Simulation summary

At the MACE-MPA-0 (machine-learned potential) level, InSn₃ (space group I4/mmm) shows an E_form of 0.03 eV/atom. According to LDA, TiRhBi (space group F4̄3m) (remark: without LO-TO splitting) has a highest-frequency Γ mode without LO–TO splitting of 216 cm^-1. According to HSE06, Ba₂Ga₂O₅ (space group Imma) has a calculated electronic band gap of 2.86 eV. At the HISS+SOC level, LaZnAs (space group P3m1) shows an electronic density of states near the Fermi level (within about 0.2 eV) of 0.050 states/eV per atom. At the HSE06 level, CsHBrI (space group Pm) shows a calculated electronic band gap of 4.81 eV. According to AM05, MgCd₃Te₄ (space group Pmm2) has a volume per atom of 34.7 Å³ per atom. According to PBEsol, TiRh₂Ge₂ (space group I4/mmm) (under biaxial strain of +3% in the (001) plane, other dimensions fixed) has a calculated electronic band gap of 0.00 eV. At the PBEsol level, Au8MnCu3 (space group C2/m) shows a VRH Poisson's ratio of 0.396, a polycrystalline longitudinal elastic wave velocity v_l of 3.610 km s⁻¹, a v_t (polycrystal) of 1.496 km s⁻¹ and an elastic-constant Debye temperature T_D of 202.5 K. According to rVV10, CO₂ (space group Pnma) (at p = 2 GPa) (remark: without LO-TO splitting) has a highest-frequency Γ mode without LO–TO splitting of 2330 cm^-1. Experimentally, CO2 (alpha-CO2 (cubic), Pa-3) has a highest zone-centre phonon of 2344 cm⁻¹ (film, 65 K, infrared transmission spectroscopy). According to r2SCAN, Li₂CdSnBr₆ (space group R3) (ε_biax = -1.5% in the (101̄0) plane) has a strain energy E_s of 1.518 meV atom⁻¹ and an average in-plane stress (tensile positive) of -0.588 GPa. According to PET-OMat-S (machine-learned potential), WMn2Pt (space group P4/mmm) (+1.6% uniaxial strain along [110]) (remark: without LO-TO splitting) has a highest-frequency Γ mode without LO–TO splitting of 240 cm^-1. At the SevenNet-0+D3(BJ) (machine-learned potential) level, SrCuO₆I (space group P312) (under uniaxial strain of -0.75% in the [11̄00] direction) (remark: without LO-TO splitting) shows a highest-frequency Γ mode without LO–TO splitting of 642 cm^-1. At the rVV10 level, AgGaP2S6 (space group C2) shows a bulk modulus K of 34 GPa. At the PET-OMat-S (machine-learned potential) level, Mg₄ZnSe₅ (space group I4̄m2) shows a C44 of 23.04 GPa, a VRH Poisson's ratio of 0.335, a polycrystalline longitudinal elastic wave velocity v_l of 4.422 km s⁻¹, a v_t (polycrystal) of 2.200 km s⁻¹ and an elastic-constant Debye temperature T_D of 247.2 K. At the r2SCAN level, BaAu₂GaGe (space group I4̄m2) (ε_biax = -1.5% in the (110) plane) shows a volume per atom of 23.0 Å³ per atom. At the PBEsol level, HgGaAlTe₃Se (space group P1) (remark: doubtful) shows a total (electronic + ionic) dielectric constant of 13.9. According to LDA, Sr₃FeCu₂O₆ (space group C2/m) (remark: doubtful: it includes the strain energy of another functional's geometry) has an E_form of -2.17 eV/atom. According to PET-OMat-S (machine-learned potential), Fe₃Ga (space group Immm) (+2% [010] uniaxial strain, lateral dimensions fixed) (remark: without LO-TO splitting) has a highest-frequency Γ mode without LO–TO splitting of 268 cm^-1. At the MACE-MPA-0 (machine-learned potential) level, ZrCoZn (space group Cmcm) (+1.6% uniaxial strain along [001]) (remark: without LO-TO splitting) shows a highest-frequency Γ mode without LO–TO splitting of 226 cm^-1. According to PBEsol, SrMgZn₂Al₂ (space group P3̄m1) has a volume per atom of 20.9 Å³ per atom. At the PET-OMat-S (machine-learned potential) level, Ga₃AlP₂As₂ (space group Amm2) shows an E_form of -0.41 eV/atom. According to PET-OMat-S (machine-learned potential), Mg₃SSeTe (space group Imm2) has a Voigt–Reuss–Hill shear modulus of 15.55 GPa, a VRH Young's modulus of 41.73 GPa, a VRH Poisson's ratio of 0.341, a polycrystalline longitudinal elastic wave velocity v_l of 4.568 km s⁻¹, a v_t (polycrystal) of 2.242 km s⁻¹ and an elastic-constant Debye temperature T_D of 247.2 K. According to vdW-DF-cx, Y4Ir2AgAuC2 (space group I4/mmm) (remark: doubtful: it includes the strain energy of another functional's geometry) has an excess enthalpy over a mechanical mixture of P4/mmm Y₂IrAuC and P4/mmm Y₂IrAgC of -0.649 meV atom⁻¹. According to HSE06+D3(BJ), InGaS₂Se (space group Cmc2₁) has an E_form of -0.81 eV/atom. According to PET-OMAD-S (machine-learned potential), Zr₂Si₂TeSe (space group P4mm) has a C44 of 67.84 GPa, a VRH Poisson's ratio of 0.230, a polycrystalline longitudinal elastic wave velocity v_l of 4.937 km s⁻¹, a v_t (polycrystal) of 2.925 km s⁻¹ and an elastic-constant Debye temperature T_D of 358.2 K. According to GAM, CsRbK₂Cd₄As₄ (space group C2/m) has a volume per atom of 35.4 Å³ per atom. According to MS-B86bl, Ti₂Ni (space group I4/mmm) has an electronic density of states near the Fermi level (within about 0.2 eV) of 0.740 states/eV per atom and a Fermi velocity averaged over the Fermi surface of 3.619 10⁵ m/s. At the r2SCAN+D3(BJ) level, TiCl₃ (space group R3̄) (at p = 3 GPa) shows a lowest optical phonon frequency at Γ (imaginary shown as negative) of -705.5 cm^-1. According to r2SCAN, Al₃AsSb₂ (space group P3m1) has a v_t (polycrystal) of 2.952 km s⁻¹ and an elastic-constant Debye temperature T_D of 324.4 K. At the PET-OMat-S (machine-learned potential) level, NbCoPdSi2 (space group I-4m2) (remark: without LO-TO splitting) shows a highest-frequency Γ mode without LO–TO splitting of 531 cm^-1. According to vdW-DF, Ta₃RuCd₂ (space group P4/mmm) has a volume per atom of 18.7 Å³ per atom. According to EAM (force field), Mg₄Al (space group Immm) has a volume per atom of 21.5 Å³ per atom.